First-principles data

| Formula | Space group | Case | expt. | Functional | Remark | Result |
|---|---|---|---|---|---|---|
| FeB-type titanium monosilicide | - | -0.5% (001) biaxial strain | - | PBEsol | - | lowest optical phonon at the zone centre (negative if imaginary) 170.7 cm⁻¹ |
| HfTiPtSe6 | P3m1 | - | - | BEEF-vdW | doubtful: so small a gap may close between the k-points | calculated band gap 0.06 eV |
| Ag4Au4Ge | I4/mmm | - | - | r²SCAN | without LO-TO splitting | highest zone-center phonon frequency 142 cm-1 |
| Ru2IrAg | Pmmm | - | - | r²SCAN | - | calculated band gap 0.00 eV |
| SrCaPCl | P3m1 | - | - | PBEsol | - | elastic constant C33 65.78 GPa; elastic constant C44 4.80 GPa; Poisson's ratio (Hill average) 0.359; longitudinal speed of sound in a polycrystal 4.449 km/s; transverse speed of sound in a polycrystal 2.084 km/s; elastic Debye temperature 224.1 K |
| In7P2As3Sb2 | R3m | - | - | HSEsol | - | calculated band gap 0.00 eV |
| MgCo3Mn6O16 | P3m1 | - | - | r²SCAN | not the ground state; doubtful | hole mass (harmonic mean over directions) 3.185 m_e |
| CsBeBr3 | Cmc21 | - | - | PBEsol | - | hole mass (harmonic mean over directions) 1.559 m_e; highest zone-centre vibration of the computed cell 545.5 cm⁻¹ |
| In2Ga3As4Sb | Cm | - | - | PBEsol | without LO-TO splitting | highest zone-center phonon frequency 251 cm-1 |
| CaZr2Ag2 | I4/mmm | - | - | r²SCAN | - | volume 24.0 Å³/atom |
| BaAu2 | P6/mmm | - | volume 27.44 Å³/atom (diffraction) | mBEEF | - | volume 28.7 Å³/atom |
| Mg3GeO | Pm-3m | - | - | SOGGA | - | formation energy -1.11 eV/atom |
| ScZn3AlO6 | R3m | - | - | PBEsol | - | mean electron effective mass 0.32 m_e |
| Cs2CaCd2Te4 | C2/m | - | - | evGW0@r2SCAN | - | calculated band gap 2.77 eV |
| Cd5AuAg2 | Immm | - | - | HSE12s | - | volume 19.7 Å³/atom |
| In3YSb2Te6 | Cm | - | - | MACE-MPA-0 (machine-learned potential) | - | formation energy -0.45 eV/atom |
| SrCa3Ag6Ga2 | R3m | - | - | PBEsol | - | bulk modulus 62 GPa |
| AlAsS4 | I-4 | - | - | LDA | doubtful: it includes the strain energy of another functional's geometry | formation energy -0.48 eV/atom |
| ScAgGa | P-6m2 | - | - | PET-MAD-S 1.6 (machine-learned potential) | - | volume 18.4 Å³/atom |
| GdTaO4 | P2/c | +2% biaxial strain in the (001) plane, other dimensions held | - | HSE06 | - | calculated band gap 5.76 eV |
| NaLiCdI4 | P2/m | - | - | DD-RSH-CAM | - | calculated band gap 4.38 eV |
| LiAuTe | F-43m | - | - | HSEsol | - | calculated band gap 0.00 eV |
| Te3SeO8 | C2 | P = 2 GPa | - | HSE06 | - | lattice constant a 6.696 Å; lattice constant b 6.852 Å; lattice constant c 7.486 Å; density 5.703 g/cm³; mean distance to the nearest neighbour 1.823 Å; shortest distance from Se to its first shell of neighbours 1.676 Å |
| Tl3InP2Sb2 | C2 | - | - | PET-OMAD-S (machine-learned potential) | - | lowest optical phonon at the zone centre (negative if imaginary) 30.12 cm⁻¹ |
| Sr2AgP | R-3m | - | - | LDA | - | calculated band gap 0.36 eV |
| In5GaP4Bi2 | P3m1 | - | - | PBEsol | without LO-TO splitting | highest zone-center phonon frequency 327 cm-1 |
| Rb2TaNbO6 | R3m | lattice parameters set to K2TaNbO6 values | - | LDA | - | calculated band gap 1.86 eV |
| FeCo2In2Ga2 | Fmmm | - | - | r²SCAN | doubtful | volume 15.5 Å³/atom |
| α-zinc pyrovanadate | - | - | - | HSE06 | - | calculated band gap 4.28 eV |
| Rh3Ag2Sb | P-3m1 | +1.2% (0001) biaxial strain | - | PET-OMAD-S (machine-learned potential) | - | lowest optical phonon at the zone centre (negative if imaginary) 78.22 cm⁻¹ |
| In6P3AsSb2 | P3m1 | - | - | SG4 | - | lowest optical phonon at the zone centre (negative if imaginary) 19.42 cm⁻¹ |
| Pt7Ni2 | P-31m | under biaxial strain of +2.4% in the (11-20) plane, other dimensions fixed | - | SevenNet-0 (machine-learned potential) | - | energy relative to the unstrained cell 23.05 meV/atom; mean in-plane stress, positive in tension 9.841 GPa |